According to vdW-DF-C09, Ba2PdLi [R3m] has a cell volume per atom of 34.2 Å^3/atom.

At the r²SCAN level, orthorhombic YGaAl2N4 [#25] shows a cell volume per atom of 12.3 Å^3/atom.

According to HSE, InBi [I4/m] has a cell volume per atom of 30.2 Å^3/atom. As measured, InBi (P4/nmm) has a volume of 29.88 Å³/atom (diffraction).

According to HSE12, rhombohedral CdPb3S4 [#160] (at 0.5 GPa) has a cell volume per atom of 31.8 Å^3/atom.

According to SevenNet-l3i5 (machine-learned potential), monoclinic TaNbAsP [#7] (+1.5% biaxial strain in the (010) plane) has a cell volume per atom of 17.2 Å^3/atom.

According to GGA-PBEsol, rhombohedral HgMg3S4 [#160] has a cell volume per atom of 23.2 Å^3/atom.

According to MACE-MPA-0 (machine-learned potential), tetragonal Fe4HfSi3 [#123] (-1% biaxial strain in the (001) plane) has a cell volume per atom of 11.4 Å^3/atom.

At the PET-OMat-S (machine-learned potential) level, orthorhombic VRh2Cu [#40] shows a cell volume per atom of 13.3 Å^3/atom.

According to HSE, cubic CsAu [#225] has a cell volume per atom of 52.0 Å^3/atom. Measurements on CsAu (Pm-3m) find a volume of 38.71 Å³/atom (diffraction).

At the SOGGA level, gamma′-Ni3Al shows a cell volume per atom of 10.8 Å^3/atom.

According to LDA, orthorhombic SrAl [#63] has a cell volume per atom of 31.3 Å^3/atom.

According to GGA-PBEsol, VTaMoRu [P4mm] has a cell volume per atom of 14.8 Å^3/atom.

According to rev-vdW-DF2, tetragonal Pb4CGe3 [#115] has a cell volume per atom of 29.6 Å^3/atom.

According to GFN1-xTB (tight binding), SnGe2 [P-3m1] (-1% biaxial strain in the (0001) plane) has a cell volume per atom of 26.7 Å^3/atom.

At the r2SCAN+D3(BJ) level, rhombohedral PtTe [#166] (+2.4% uniaxial strain along [1-100]) shows a cell volume per atom of 22.9 Å^3/atom. In the lab, unstrained PtTe (R-3m) shows a volume of 22.65 Å³/atom (diffraction).

At the HSE level, cubic W3Zn [#223] shows a cell volume per atom of 15.2 Å^3/atom.

According to r²SCAN, tetragonal TiPtAg [#107] has a cell volume per atom of 16.2 Å^3/atom.

At the MACE-MPA-0 (machine-learned potential) level, cubic TaFeIrZn [#216] shows a cell volume per atom of 14.3 Å^3/atom.

At the GGA-PBEsol level, monoclinic Li2ZnSnSeTe3 [#8] shows a cell volume per atom of 28.6 Å^3/atom.

According to r2SCAN+rVV10, hexagonal LuHBr2 [#194] has a cell volume per atom of 20.9 Å^3/atom.

At the HSE level, orthorhombic Pb4Se2STe [#65] shows a cell volume per atom of 29.8 Å^3/atom.

At the GGA-PBEsol level, vacancy-ordered double perovskite Rb2SeBr6 shows a cell volume per atom of 31.9 Å^3/atom.

According to rMS-RPBEl, TaNi2B2 [I4/mmm] has a cell volume per atom of 9.6 Å^3/atom.

At the GGA-PBEsol level, PdNiAuSn [I-4m2] shows a cell volume per atom of 15.5 Å^3/atom.